{"formula": "Sc2InN3", "sg": "P-3m1", "xc": "DFT-r2SCAN", "volume [Å³ per atom]": 11.8}
{"formula": "trirutile VTa2O6", "case": "ferromagnetic (001) sheets with alternating magnetization", "xc": "LDA (VWN)", "largest spin moment on one atom [μB]": 1.865}
{"formula": "orthorhombic Ta2S5", "sg": "#59", "xc": "DFT-PBE", "formation energy [eV per atom]": -0.73}
{"formula": "orthorhombic CuCsO2", "sg": "#63", "case": "(001) biaxial strain, ε = -1.5%", "xc": "DFT-PBEsol", "volume [Å³ per atom]": 20.9, "experiment": "unstrained CuCsO2 (Cmcm): volume 21.59 Å³/atom (diffraction)"}
{"formula": "cubic titanium orthosilicate", "sg": "#216", "xc": "DFT-PBE", "calculated smallest direct gap [eV]": 4.213}
{"formula": "HfGeSi2O8", "sg": "P3m1", "case": "at 4.5 GPa", "xc": "BLYP", "hole mass (harmonic mean over directions) [m_e]": 1.681}
{"formula": "rhombohedral Ga2In2N3F3", "sg": "#146", "xc": "DFT-r2SCAN", "remark": "doubtful", "hole mass (harmonic mean over directions) [m_e]": 0.439}
{"formula": "tetragonal HfZr3O8", "sg": "#115", "case": "(001) biaxial strain, ε = +1.5%", "xc": "MACE-MPA-0 (machine-learned potential)", "lowest optical phonon at the zone centre (negative if imaginary) [cm⁻¹]": -60.93}
{"formula": "antiferrodistortive STO", "xc": "DFT (LDA)", "calculated smallest direct gap [eV]": 1.898, "experiment": "band gap 3.26 eV (perovskite, single crystal, 3 K, optical absorption)"}
{"formula": "InGaO3", "sg": "R3c", "case": "+1.6% biaxial strain in the (11-20) plane", "xc": "DFT-PBEsol", "energy relative to the unstrained cell [meV/atom]": 4.357, "mean in-plane stress, positive in tension [GPa]": 4.125}
{"formula": "hexagonal PtMoS4", "sg": "#187", "xc": "rVV10", "density of states within about 0.2 eV of the Fermi level [states/eV per atom]": 0.510}
{"formula": "orthorhombic SiGe7", "sg": "#25", "xc": "DFT-PBE", "remark": "without LO-TO splitting", "highest zone-center phonon [cm⁻¹]": 372}